Computed values

Calculations on H-phase Ti2AlC with PBEsol yield a mean density of states in a window of roughly ±0.2 eV centred on EF of 0.345 states/eV per atom. Calculations on WZrS2Te2 (P-6m2, no. 187) with LDA (VWN) yield a mean density of states in a window of roughly ±0.2 eV centred on EF of 0.593 states/eV per atom. With PBEsol, we obtain for Al3Ni2 (R-3m, no. 166) (+3% (11-20) biaxial strain) a mean density of states in a window of roughly ±0.2 eV centred on EF of 0.649 states/eV per atom, an E_strain of 14.12 meV/atom and an average of the two in-plane principal stresses (tension taken as positive) of 5.214 GPa. Calculations on HfNbN2 (C2/m, no. 12) (at the lattice parameters of HfZrN2) with PBEsol yield a mean density of states in a window of roughly ±0.2 eV centred on EF of 0.246 states/eV per atom. Calculations on Sn3Bi2 (Pn-3m, no. 224) with PBEsol (remark: doubtful: the k-mesh, or the interpolation on it, may be too coarse) yield a mean density of states in a window of roughly ±0.2 eV centred on EF of 0.302 states/eV per atom. With r2SCAN, we obtain for W2MoN3 (P-6m2, no. 187) a mean density of states in a window of roughly ±0.2 eV centred on EF of 0.535 states/eV per atom. Calculations on rhombohedral Sb (R-3m) with PBE (remark: doubtful) yield a mean density of states in a window of roughly ±0.2 eV centred on EF of 0.060 states/eV per atom. With LDA, we obtain for SnSb (P-6m2, no. 187) a mean density of states in a window of roughly ±0.2 eV centred on EF of 0.539 states/eV per atom. Calculations on Sn (Fm-3m) with PBE yield a mean density of states in a window of roughly ±0.2 eV centred on EF of 0.539 states/eV per atom, a mean carrier speed at the Fermi energy of 14.59 10⁵ m/s, a Hill shear modulus of 5.13 GPa, a Hill-averaged Young's modulus of 14.87 GPa, a C11 of 48.50 GPa and a C12 of 47.73 GPa. When Sn (I41/amd) is measured, the shear modulus is 18.4 GPa (cast) and the Young's modulus is 50 GPa. Calculations on WC-type VN (P-6m2, no. 187) (uniaxial strain ∥ [1-100]: +1%) with RPBE (remark: doubtful) yield a mean density of states in a window of roughly ±0.2 eV centred on EF of 0.152 states/eV per atom. With rev-vdW-DF2, we obtain for TaAsCl (R3m) (+2.4% shear strain between [1-100] and [0001]) a mean density of states in a window of roughly ±0.2 eV centred on EF of 0.558 states/eV per atom, a mean carrier speed at the Fermi energy of 3.534 10⁵ m/s, an E_strain of 0.420 meV/atom and a shearing stress of 0.288 GPa. With PBE, we obtain for TiGa (P4/mmm) (on the lattice of MnGa) a mean density of states in a window of roughly ±0.2 eV centred on EF of 0.636 states/eV per atom and a mean carrier speed at the Fermi energy of 4.549 10⁵ m/s. With PBE, we obtain for TaNbP2 (Pmm2) (+1.6% uniaxial strain along [010]) a mean density of states in a window of roughly ±0.2 eV centred on EF of 0.165 states/eV per atom, an E_strain of 3.705 meV/atom and an applied uniaxial stress (σ > 0 for tension) of 4.570 GPa. With RPBE, we obtain for PtNiGeSi (Pm) a mean density of states in a window of roughly ±0.2 eV centred on EF of 0.360 states/eV per atom. With r2SCAN, we obtain for PdRu3 (Pm-3m, no. 221) a mean density of states in a window of roughly ±0.2 eV centred on EF of 1.135 states/eV per atom and a mean carrier speed at the Fermi energy of 5.300 10⁵ m/s. With PW91, we obtain for hcp Zr (at 8 gigapascals) a mean density of states in a window of roughly ±0.2 eV centred on EF of 0.999 states/eV per atom, a mean carrier speed at the Fermi energy of 3.697 10⁵ m/s, an isotropically averaged Drude plasma energy of 4.692 eV, a free-carrier plasma energy in the ab plane of 4.403 eV, a c-axis Drude plasma frequency of 5.221 eV and an orientationally averaged ρλ figure of merit of 10.44 10⁻¹⁶ Ω m². Calculations on NbCrCSi (Pmm2, no. 25) with PBE yield a mean density of states in a window of roughly ±0.2 eV centred on EF of 0.715 states/eV per atom and a mean carrier speed at the Fermi energy of 2.285 10⁵ m/s. Calculations on TaNbWC3 (I4mm, no. 107) with rev-vdW-DF2 yield a mean density of states in a window of roughly ±0.2 eV centred on EF of 0.397 states/eV per atom. With PBE+SOC, we obtain for CuCd (Fd-3m) a mean density of states in a window of roughly ±0.2 eV centred on EF of 0.260 states/eV per atom and a mean carrier speed at the Fermi energy of 13.55 10⁵ m/s. With PBE, we obtain for WMo3N4 (Imm2, no. 44) (uniaxial strain ∥ [001]: -1.2%) a mean density of states in a window of roughly ±0.2 eV centred on EF of 0.518 states/eV per atom. With LDA (VWN), we obtain for NbWCo6 (P-6m2, no. 187) (-1.2% (0001) biaxial strain) a mean density of states in a window of roughly ±0.2 eV centred on EF of 0.956 states/eV per atom. With PBE, we obtain for Hf4C3N (R-3m, no. 166) a mean density of states in a window of roughly ±0.2 eV centred on EF of 0.147 states/eV per atom. With WC, we obtain for ScTaN2 (P63/mmc, no. 194) (+2.25% shear deformation between [11-20] and [0001]) a mean density of states in a window of roughly ±0.2 eV centred on EF of 0.017 states/eV per atom. Calculations on V2MnNi (P4/mmm) with LDA yield a mean density of states in a window of roughly ±0.2 eV centred on EF of 1.283 states/eV per atom and a mean carrier speed at the Fermi energy of 2.350 10⁵ m/s.